rhombohedral Sc7InN8 (space group R-3m, no. 166) by DFT-PBE -> cell parameter a 3.217 Å, unit-cell edge length c 62.76 Å, crystal density 4.796 g/cc, mean nearest-neighbor separation 2.265 Å
cubic NiPd (space group Pm-3m, no. 221) by DFT-PBE (remark: doubtful: the cell is unstable against strain in DFT) -> elastic constant C11 149.4 GPa, elastic constant C12 179.6 GPa, elastic constant C44 120.1 GPa
monoclinic Hf2Ta3MoC6 (space group Cm, no. 8) by RPBE -> DOS within ~0.4 eV of E_F 0.319 states/eV per atom
rhombohedral Sc2InGa2N5 (space group R-3m, no. 166), +0.75% equibiaxial strain in (0001) by optB88-vdW -> calculated minimum direct band gap 1.435 eV
orthorhombic Ba2SrSn3O9 (space group Cmmm, no. 65) by rigid-ion Morse (force field) -> cell volume per atom 13.8 Å3/atom
orthorhombic Al4SbAs3 (space group Pmm2, no. 25) by DFT-PBEsol -> G_VRH 36.12 GPa, Hill-averaged Young's modulus 91.75 GPa, VRH Poisson's ratio 0.270, empirically predicted hardness H_V 5.455 GPa, speed of sound (longitudinal, polycrystalline) 5.447 km s⁻¹
half-Heusler niobium iron antimonide by PBE0 -> calculated minimum direct band gap 2.866 eV
CdMgCl4, sheet, +0.8% biaxial strain in its plane by RPBE -> CBM depth below vacuum 3.88 eV
wurtzite magnesium sulfide by DFT-r2SCAN -> minimum optical phonon frequency ω_min at the Γ point (imaginary modes negative) 91.85 cm^-1
rhombohedral MgZnO2 (space group R-3m, no. 166), -1.5% equibiaxial strain in (0001) by rigid-ion Morse (force field) -> minimum optical phonon frequency ω_min at the Γ point (imaginary modes negative) 207.0 cm^-1
CoZnO2 (space group P3m1), spins alternating (10-10) planes by DFT-PBEsol -> maximum local spin moment 2.279 μB, energy relative to the ferromagnetically initialized state -70.81 meV per Co atom
trigonal MgSiN2 (magnesium silicon nitride) (space group P3m1, no. 156), in the unit cell of MgGeN2 by PET-MAD-S 1.6 (machine-learned potential) -> minimum optical phonon frequency ω_min at the Γ point (imaginary modes negative) 233.0 cm^-1
tetragonal MgLa2O4 (space group I4/mmm, no. 139) by r2SCAN+D4 -> electron effective mass 0.55 m_e
trigonal ZrMo3N4 (space group P-3m1, no. 164) by SevenNet-0 (machine-learned potential) (remark: without LO-TO splitting) -> top zone-centre optical mode 672 cm^-1
hexagonal SnZnTe2 (space group P6_3mc, no. 186) by DFT-PBE -> crystal density 4.866 g/cc, mean nearest-neighbor separation 2.784 Å, cell parameter a 4.367 Å, unit-cell edge length c 18.16 Å, average Sn-site bond length (4 nearest neighbors) 3.206 Å
rhombohedral ReMn2AlO6 (space group R3, no. 146) by PBE+U -> cell parameter a 5.222 Å, unit-cell edge length c 13.54 Å
rock-salt cadmium oxide by DFT-r2SCAN -> cell volume per atom 13.0 Å3/atom [measured: volume 12.95 Å³/atom (diffraction)]
wurtzite aluminum phosphide by PBE0 -> calculated band-gap energy 3.38 eV [measured: AlP (zincblende, F-43m): band gap 2.45 eV (298 K, indirect)]
orthorhombic RuCo2NiSi8 (space group Cmmm, no. 65) by DFT (LDA) -> DOS within ~0.4 eV of E_F 0.341 states/eV per atom
monoclinic Bi4Sb2Te9 (space group C2/m, no. 12), -4.5% uniaxial deformation along [010] by PBE+D3(BJ) -> energy relative to the unstrained structure 11.21 meV/atom, uniaxial stress (+ tensile, − compressive) -2.474 GPa
monoclinic Sc2InGaY2N6 (space group C2, no. 5) by PET-MAD-S 1.6+D3(BJ) (machine-learned potential) -> bulk modulus B 163 GPa
bct C (space group I4/mmm) by DFT-r2SCAN -> bulk modulus B 417 GPa [measured: C (diamond, Fd-3m): bulk modulus 442 GPa (isothermal)]
monoclinic Ba2SbVO6 (space group Pm, no. 6) by DFT-r2SCAN (remark: doubtful: the k-mesh, or the interpolation on it, may be too coarse) -> maximum local spin moment 0.448 μB
orthorhombic NiAg (space group Cmmm, no. 65) by CHGNet 0.3.0 (machine-learned potential) -> cell volume per atom 14.6 Å3/atom